r2SCAN+U gives Sr$_5$CaFe$_4$O$_{12}$ in Amm2 a formation enthalpy of -2.5 eV per atom.
r2SCANh gives Ti$_7$Si$_{16}$TeO$_{48}$ in P2 a formation enthalpy of -3.0 eV per atom.
r²SCAN gives Y$_{11}$Hf$_{16}$N$_{28}$ in R$\bar{3}$m a formation enthalpy of -1.9 eV per atom.
PBEsol gives Zr$_8$Pb$_2$C$_7$ in R$\bar{3}$m a formation enthalpy of -0.8 eV per atom.
r2SCAN+rVV10 gives Be15Se17 in Cmm2 a formation enthalpy of -0.8 eV per atom.
r2SCAN+rVV10 predicts that BaSb$_2$P in C2/m has a formation enthalpy of -0.6 eV per atom.
Experiment gives K2TiSi3O9 (P63/m) a formation enthalpy of -4395.1 kJ/mol (wadeite, 298 K, drop-solution calorimetry). HSE06 gives K2TiSi3O9 in P63/m a formation enthalpy of -2.8 eV per atom.
r²SCAN predicts that Ca$_2$Ta$_2$C$_3$ in C2/m has a formation enthalpy of -0.3 eV per atom.
r²SCAN gives BaOs$_2$B$_2$ in Fddd a formation enthalpy of -0.1 eV per atom.
HSE06 gives Li11AuMo6O24 in P1 a formation enthalpy of -2.1 eV per atom.
r²SCAN gives BaFeN$_2$ in Cmce a formation enthalpy of -0.6 eV per atom.
Experimentally, MgSe (phase not stated) has a formation enthalpy of -272.9 kJ/mol. r²SCAN predicts that NiAs-type MgSe in P63/mmc has a formation enthalpy of -1.4 eV per atom.
r²SCAN gives Pr$_3$AsO$_6$ in P2$_1$ a formation enthalpy of -3.0 eV per atom.
r²SCAN predicts that Th$_5$Be$_4$Ga$_2$Si$_5$ in P3m1 has a formation enthalpy of -0.6 eV per atom.
r2SCAN+rVV10 predicts that NaHg2GaTe4 in I-42m has a formation enthalpy of -0.4 eV per atom.
r²SCAN predicts that Ti$_5$Ta$_2$Re$_3$Ni$_2$Cu$_6$ in P4/mmm has a formation enthalpy of -0.3 eV per atom.
r²SCAN predicts that CoPtP in Pnma has a formation enthalpy of -0.4 eV per atom.
r²SCAN gives ZrTi$_5$N$_5$ in P1 a formation enthalpy of -1.8 eV per atom.
HSE06 predicts that NaCuZnTe$_2$ in P3m1 has a formation enthalpy of -0.6 eV per atom.
r²SCAN predicts that Ba2PdSn in Pmmn has a formation enthalpy of -0.7 eV per atom.
r²SCAN predicts that CsSc$_2$ThAsTe$_3$ in P$\bar{3}$m1 has a formation enthalpy of -1.4 eV per atom.
r2SCAN+U predicts that BaFeO$_3$ in R3m has a formation enthalpy of -2.2 eV per atom.
r²SCAN gives Hf$_{15}$Pb$_6$C$_{10}$ in P$\bar{3}$m1 a formation enthalpy of -0.8 eV per atom.
r2SCANh gives Ba$_{24}$UMo$_7$O$_{48}$ in P$\bar{1}$ a formation enthalpy of -2.8 eV per atom.
r2SCAN+rVV10 gives CrV$_2$W$_3$O$_{17}$ in P1 a formation enthalpy of -2.2 eV per atom.
r²SCAN gives La$_8$Gd$_8$Al$_{16}$O$_{47}$ in Pm a formation enthalpy of -3.5 eV per atom.
r²SCAN gives CoRh$_4$Ge$_2$ in P4/mmm a formation enthalpy of -0.4 eV per atom.
r²SCAN predicts that AcZr$_2$N$_3$ in Immm has a formation enthalpy of -1.7 eV per atom.
r²SCAN predicts that ScCrO$_4$Cl in P$\bar{1}$ has a formation enthalpy of -2.4 eV per atom.
r2SCAN+rVV10 gives PbVO$_3$Cl in Pnma a formation enthalpy of -2.1 eV per atom.
HSE06 predicts that K$_3$NaSn$_2$O$_6$ in C2/m has a formation enthalpy of -1.6 eV per atom.
Experiment gives ZrSiO4 (I41/amd) a formation enthalpy of -2024 kJ/mol (298 K, NIST-JANAF thermochemical tables). HSE06 gives ZrSiO4 in I41/amd a formation enthalpy of -3.3 eV per atom.